Calculated properties

## Pb2ZrTiO6 [R3m]
r2SCAN meta-GGA results
remark: doubtful: it includes the strain energy of another functional's geometry
total energy with respect to the Pmm2 structure: -2.58 meV atom⁻¹

## Li<sub>4</sub>AuInSn<sub>2</sub> [R-3m, no. 166]
PBE+D3(BJ) results
density of states N(E) averaged over approximately E<sub>F</sub> ± 0.2 eV: 0.289 states/eV per atom

## MgPbSSe [R3m, no. 160], (11-20) biaxial strain, ε = -0.8%
HSE06@PBE results
calculated minimum direct band gap: 1.625 eV

## W<sub>6</sub>ZnSiSe<sub>6</sub> [P-6, no. 174]
r2SCAN meta-GGA results
remark: doubtful: it includes the strain energy of another functional's geometry
E<sub>form</sub>: 0.00 eV per atom

## In3GaPAs3 [R3m]
GFN1-xTB (tight binding) results
atomic volume: 26.2 Å3/atom

## WSSe, free-standing 2D crystal, under an in-plane biaxial strain of +2%
DFT (PBEsol) results
remark: without LO-TO splitting
highest Γ-point phonon frequency: 411 cm^-1

## orthorhombic calcium hydride, (010)-plane biaxial strain: -2.4%, cell clamped out of plane
PBE+D3(BJ) results
remark: doubtful
hole effective mass (harmonic mean over directions): 2.603 m_e

## CuMnO<sub>2</sub> [P-1, no. 2], under an applied pressure of 10 GPa
HSE06 hybrid DFT results
net spin moment: 0.00 Bohr magnetons per atom

## ZnGeSe<sub>3</sub>, free-standing 2D crystal
DFT-LDA results
density of states N(E) averaged over approximately E<sub>F</sub> ± 0.2 eV: 0.330 states/eV per atom

## CsBa₂AsBr₂ [P6̄m2]
r2SCAN meta-GGA results
arithmetic mean of the Voigt and Reuss shear moduli: 11.25 GPa
E<sub>VRH</sub>: 28.84 GPa
elastic stiffness constant C<sub>11</sub>: 36.56 GPa
elastic stiffness constant C<sub>12</sub>: 17.67 GPa
elastic stiffness constant C<sub>13</sub>: 12.02 GPa

## HfSeO, free-standing 2D crystal, under an in-plane biaxial strain of +0.5%
r2SCAN meta-GGA results
remark: without LO-TO splitting
highest Γ-point phonon frequency: 460 cm^-1

## Cd<sub>2</sub>Ge<sub>2</sub>S<sub>3</sub>Te [Pmmm, no. 47]
DFT (PBEsol) results
E<sub>form</sub>: -0.28 eV per atom

## Ga<sub>2</sub>Al<sub>3</sub>As<sub>5</sub> [I-4m2, no. 119], (001) biaxial strain, ε = -1.6%
DFT (PBE) results
remark: without LO-TO splitting
highest Γ-point phonon frequency: 386 cm^-1

## Co<sub>6</sub>SnGeC<sub>2</sub> [P4/mmm, no. 123]
DFT (PBE) results
density of states N(E) averaged over approximately E<sub>F</sub> ± 0.2 eV: 0.853 states/eV per atom
spin polarization P close to the Fermi level: -2.44 %
max. atomic spin moment m<sub>s</sub>: 0.371 μB

## calcium nitride hydride (Ca<sub>2</sub>NH) [P-6m2, no. 187], under an applied pressure of 6 GPa
DFT-LDA results
atomic volume: 15.6 Å3/atom
expt.: Ca2NH (Fd-3m) at ambient pressure: volume = 16.28 Å³/atom (293 K, diffraction)

## AlB2N3 [P63/mmc], at 6 GPa
DFT (PBEsol) results
remark: doubtful
hole effective mass (harmonic mean over directions): 1.187 m_e

## W6Ag [Fmmm], +0.8% biaxial strain in the (100) plane
GFN1-xTB (tight binding) results
atomic volume: 17.5 Å3/atom

## InGaP2 [P3m1]
DFT (PBE) results
lattice constant a: 4.042 Å
cell length c: 13.36 Å
calculated density: 4.333 g/cm^3
average nearest-neighbor distance: 2.450 Å
smallest first-neighbour distance of indium: 2.522 Å
longest In bond length in the first coordination shell: 2.581 Å

## Ga3AlN4 [P-43m]
GW (G0W0@PBE) results
calculated band gap: 3.86 eV
expt.: Al0.25Ga0.75N (alloy): optical gap = 4.2 eV (film, nanostructure, 10 K, approximate absorption edge, waveguide layer in GaN quantum dot heterostructure, photoluminescence excitation)

## TlSe-type thallium indium disulfide [I4/mcm, no. 140], sheared by +1.5% between the [001] and [100] axes
GW (G0W0@PBEsol) results
calculated minimum direct band gap: 1.633 eV
expt.: unstrained TlInS2 (layered, C2/c): smallest direct gap = 2.58 eV (10 K, absorption and reflection spectroscopy)

## InGaO<sub>3</sub> [R-3, no. 148], -2.4% uniaxial deformation along [1-100]
revPBE results
calculated minimum direct band gap: 1.733 eV
expt.: unstrained InGaO3 (β-Ga2O3 type, C2/m): band gap = 3.3 eV (approximate)

## InAlP<sub>2</sub> [R3m, no. 160], (0001) biaxial strain, ε = -2%
DFT (PBE) results
conduction-band effective mass: 0.37 m_e

## KCr<sub>3</sub>O<sub>8</sub> [C2/m, no. 12], +2% uniaxial deformation along [001]
DFT (PBEsol) results
max. atomic spin moment m<sub>s</sub>: 2.399 μB
elastic strain energy: 0.425 meV atom⁻¹
uniaxial stress σ (positive in tension): 0.676 GPa

## Mg<sub>4</sub>SnGeSi<sub>2</sub>O<sub>12</sub> [P1, no. 1], (100) biaxial strain, ε = +2%
SevenNet-l3i5 (machine-learned potential) results
atomic volume: 12.7 Å3/atom